Simulation summary

## LiSr2Co8Al6Si2 in #123
r²SCAN results
ΔEf: -0.45 eV/atom

## La8Ti7IrNb7MoO48 in #1
r²SCANh results
ΔEf: -3.27 eV/atom

## Tl5Te3 in #140
r²SCAN+rVV10 results
ΔEf: -0.34 eV/atom
expt.: formation enthalpy -216.7 kJ/mol (298 K)

## BeZnGe2As4 in #82
r²SCAN results
ΔEf: -0.23 eV/atom

## YZr2N5 in #123
r²SCAN results
ΔEf: -1.31 eV/atom

## AgHgSI in #19
r²SCAN+rVV10 results
ΔEf: -0.26 eV/atom

## RaBON in #161
r²SCAN+D4 results
ΔEf: -2.00 eV/atom

## Sr3Ga2O6 in #139
HSE06 results
ΔEf: -2.46 eV/atom

## Mn3B4 in #71
r²SCAN results
ΔEf: -0.39 eV/atom
expt.: formation enthalpy -236.4 kJ/mol (orthorhombic, 298 K)

## Ca7SnGe8F48 in #146
r²SCAN results
ΔEf: -3.21 eV/atom

## Mg2CdS3 in #12
r²SCAN results
ΔEf: -1.34 eV/atom

## Ca2Pd5Ga4 in #69
r²SCAN results
ΔEf: -0.75 eV/atom

## AgCuCdInS4 in #82
r²SCAN results
ΔEf: -0.51 eV/atom

## BaMg3Sb3 in #194
r²SCAN results
ΔEf: -0.65 eV/atom

## YRh2 in #194
r²SCAN results
ΔEf: -0.74 eV/atom
expt.: YRh2 (Fd-3m): formation enthalpy -196 kJ/mol (by direct-synthesis calorimetry)

## TiSi(P2O7)2 in #147
r²SCAN+rVV10 results
ΔEf: -2.62 eV/atom